Computed values

When a (11-20) film of AuBi2As (about 10 Å thick (on the ordered crystal's own axes)) is calculated with LDA, the WF is 4.5 eV. We ran HISS on a film with its surfaces parallel to the (100) planes of CaIrP (about 8 Å thick (on the ordered crystal's own axes), with La for the outermost Ca) and found that its WF is 3.0 eV. We ran r2SCAN on a film with its surfaces parallel to the (110) planes of Zr₄FeAg (about 9 Å thick, with Ti for the outermost Zr) and found that its WF is 3.3 eV. We ran HISS on the tetragonal Ba₂Y₂Ge₂O (100) surface (I4/mmm) (11.6 Å film) and found that its WF is 2.9 eV. When the orthorhombic Ru₅AuGa₆ (001) surface (Immm) (19.1 Å film) is calculated with TM, the WF is 4.8 eV. We ran HISS on the orthorhombic TaRhP (001) surface (Pnma) (10.7 Å film) and found that its WF is 4.4 eV. When the cubic AuIn₂ (311) surface (Fm3̄m) (9.9 Å film) is calculated with LDA, the WF is 4.5 eV. When the (100) surface of CaRh2GaSi (P4/nmm) (4.1 Å film) is calculated with r2SCAN+SOC, the WF is 3.9 eV. When the orthorhombic Zr₃PtN (110) surface (Cmcm) (6.4 Å film) is calculated with PBEsol, the WF is 3.4 eV. We ran PBEsol on the (001) surface of rock-salt TaC (Fm-3m) (6.7 Å film) and found that its WF is 3.6 eV. In the lab, the (001) surface of TaC (Fm-3m) shows a work function of 4.3 eV ((001) face, experiment quoted from Aizawa). We ran r2SCAN on the tetragonal NiCu (001) surface (I4₁/amd) (12.2 Å film) (remark: doubtful) and found that its WF is 4.8 eV. We ran HSE06 on a film with its surfaces parallel to the (110) planes of Sr₂PdCuAs₄ (about 8 Å thick (on the ordered crystal's own axes), with Ni for the outermost Pd) and found that its WF is 3.8 eV. When the tetragonal Zr₂NbAu (110) surface (P4/mmm) (7.3 Å film) is calculated with r2SCAN+SOC, the WF is 4.1 eV. We ran r2SCAN on the (10-10) surface of IrPt2 (P-3m1) (7.2 Å film) and found that its WF is 5.6 eV. We ran PBEsol on the (010) surface of Tm2Ni2Al (Immm) (5.3 Å film) and found that its WF is 3.7 eV. We ran LDA on the monoclinic MgGa₅ (110) surface (C2/m) (11.0 Å film) and found that its WF is 4.4 eV. When the (001) surface of Pd8Al (I4/mmm) (3.9 Å film) is calculated with SG4, the WF is 4.9 eV. When the tetragonal TaNb₆ (100) surface (I4/mmm) (4.9 Å film) is calculated with HISS, the WF is 3.6 eV. When the (10-10) surface of SrPdIn (P-62m) (19.6 Å film) is calculated with HSE06, the WF is 2.5 eV. When the tetragonal PdAuSn (110) surface (I4mm) (12.5 Å film) is calculated with LDA, the WF is 5.0 eV. When the orthorhombic YAsS (010) surface (Pnma) (5.7 Å film) is calculated with PBEsol, the WF is 4.7 eV. We ran PBEsol on the (100) surface of Ba3Sr2Pd (Immm) (8.7 Å film) and found that its WF is 2.5 eV. We ran PBEsol on the (10-10) surface of ZrNi2Sn (P63/mmc) (11.0 Å film) and found that its WF is 3.8 eV. When a (001) film of Fe2Pd6Ag (about 8 Å thick (on the ordered crystal's own axes), with Ni for the outermost Fe) is calculated with rev-vdW-DF2, the WF is 5.0 eV. We ran WC on the hexagonal YNiIn (101̄0) surface (P6̄2m) (12.7 Å film) and found that its WF is 2.8 eV. When the tetragonal Y₄CSn₂ (100) surface (I4/mmm) (7.1 Å film) is calculated with HSE06, the WF is 3.3 eV. When a (10-10) film of SrAl (about 12 Å thick, with Zn for the outermost Al) is calculated with HISS+SOC, the WF is 2.7 eV. We ran r2SCAN on the tetragonal WPt₄Cu₃ (100) surface (I4/mmm) (3.9 Å film) and found that its WF is 5.2 eV. When a neutral Mn vacancy defect in a sheet of Ca₂MnI₆ (36-atom cell) is calculated with LDA, the WF is 6.3 eV. When the tetragonal Ti₂PdCu₂ (110) surface (P4/nmm) (9.0 Å film) is calculated with HSEsol, the WF is 4.6 eV. We ran WC on the tetragonal SrCa₂Au₃ (101) surface (P4/mmm) (6.9 Å film) and found that its WF is 2.4 eV. When the (010) surface of Sr3In4Al2 (C2/m) (7.3 Å film) is calculated with vdW-DF, the WF is 3.0 eV.